{"compound": "Ga₂Al₂BN₅", "space_group": "Imm2", "method": "DD-RSH-CAM", "computed band gap [eV]": 5.03}
{"compound": "NbRhPb", "space_group": "F4̄3m", "method": "DFT-PBEsol", "incompressibility [GPa]": 161}
{"compound": "L12-ordered Pt₃Co", "method": "vdW-DF2", "DOS near EF (about ±0.4 eV) [states/eV per atom]": 1.333, "spin polarization ratio near the Fermi energy [%]": -43.14, "largest local spin magnetic moment μ_spin [Bohr magnetons]": 1.917, "measured": "ordered moment = 1.64 μB (for Co, polarized neutron diffraction)"}
{"compound": "Ba₂Ru₄Ge₂AsP", "space_group": "Amm2", "method": "DFT-HSE06", "DOS near EF (about ±0.4 eV) [states/eV per atom]": 0.319, "G_VRH [GPa]": 56.57, "E_VRH [GPa]": 135.1, "ω_max(Γ) of the simulation cell [cm^-1]": 410.3, "Poisson's ratio from the Hill-averaged bulk and shear moduli": 0.194, "polycrystalline longitudinal sound velocity [km s⁻¹]": 4.458}
{"compound": "GaAl₆BN₈", "space_group": "P4̄m2", "method": "DFT-PBEsol", "incompressibility [GPa]": 213}
{"compound": "Sr₂MgH₆", "space_group": "P3̄m1", "method": "DFT-HSE06", "volume per atom [Å³ per atom]": 12.0}
{"compound": "VMoTaO₆", "space_group": "P4₂nm", "method": "MACE-MPA-0 (machine-learned potential)", "remark": "not the ground state; without LO-TO splitting", "ω_max(Γ) [cm^-1]": 794}
{"compound": "InAl₄P₄N", "space_group": "R3m", "method": "DFT-PBEsol", "formation energy per atom [eV/atom]": -0.43}
{"compound": "Sn₂PbSi", "space_group": "P6̄m2", "method": "DFT-PBEsol", "incompressibility [GPa]": 44}
{"compound": "PbMgSnTe₃", "space_group": "Imm2", "method": "DFT-r2SCAN", "unit-cell edge length a [angstrom]": 4.434, "b lattice parameter [angstrom]": 6.366, "c-axis length [angstrom]": 13.35, "calculated density [g/cm^3]": 6.459, "average nearest-neighbor distance [angstrom]": 3.059}
{"compound": "MgHfPd₂", "space_group": "Fm3̄m", "system": "(111)-plane biaxial strain: +2%", "method": "DFT-HSE06", "volume per atom [Å³ per atom]": 17.4}
{"compound": "PdAuNi2Sn8", "space_group": "I4/mmm", "method": "AM05", "DOS near EF (about ±0.4 eV) [states/eV per atom]": 0.421, "mixing energy relative to PdNiSn₄ and AuNiSn₄ in the P4/mmm structure [meV per atom]": 1.574}
{"compound": "MgCd₂ZnTe₄", "space_group": "R3m", "method": "DFT-PBEsol", "volume per atom [Å³ per atom]": 32.4}
{"compound": "Ag₄Zn", "space_group": "Immm", "method": "PET-MAD-S 1.6 (machine-learned potential)", "volume per atom [Å³ per atom]": 16.7}
{"compound": "Ag2CdGeS2Se2", "space_group": "Fmm2", "system": "on the lattice of Ag2CdSnS2Se2", "method": "SevenNet-l3i5 (machine-learned potential)", "frequency of the lowest Γ-point optical mode (negative values denote imaginary frequencies) [cm^-1]": 34.60}
{"compound": "Ba₂H₃Cl", "space_group": "P3̄m1", "method": "DFT-r2SCAN", "remark": "without LO-TO splitting", "ω_max(Γ) [cm^-1]": 923}
{"compound": "Ba₄N₂HCl", "space_group": "R3̄m", "method": "DFT-PBEsol", "remark": "without LO-TO splitting", "ω_max(Γ) [cm^-1]": 724}
{"compound": "Ruddlesden-Popper Sr₃Fe₂O₆", "method": "rigid-ion Morse (force field)", "remark": "not the ground state; without LO-TO splitting", "ω_max(Γ) [cm^-1]": 644}
{"compound": "AgPd", "space_group": "P4/mmm", "system": "3 + 3 superlattice", "method": "DFT-PBEsol", "intrinsic resistivity at 300 K [μΩ·cm]": 9.4}
{"compound": "BaCu2In", "space_group": "R-3m", "method": "HSEsol+SOC", "DOS near EF (about ±0.2 eV) [states/eV per atom]": 0.546, "Fermi-surface average of vF [10⁵ m/s]": 5.410}
{"compound": "LuCuIn₃", "space_group": "I4mm", "method": "DFT-r2SCAN", "computed band gap [eV]": 0.00}
{"compound": "potassium hexafluoroarsenate(V)", "space_group": "R3̄", "method": "HSE06@PBE", "computed lowest direct band-gap energy E_dir [eV]": 7.806}
{"compound": "YCoSi₂", "space_group": "Cmcm", "system": "with the lattice vectors of LaCoSi₂", "method": "DFT-PBEsol", "DOS near EF (about ±0.2 eV) [states/eV per atom]": 0.514, "spin polarization ratio near the Fermi energy [%]": 22.45, "largest local spin magnetic moment μ_spin [Bohr magnetons]": 0.465}
{"compound": "PbSiCSn", "space_group": "R3m", "method": "AM05", "DOS near EF (about ±0.2 eV) [states/eV per atom]": 0.295, "Fermi-surface average of vF [10⁵ m/s]": 8.615}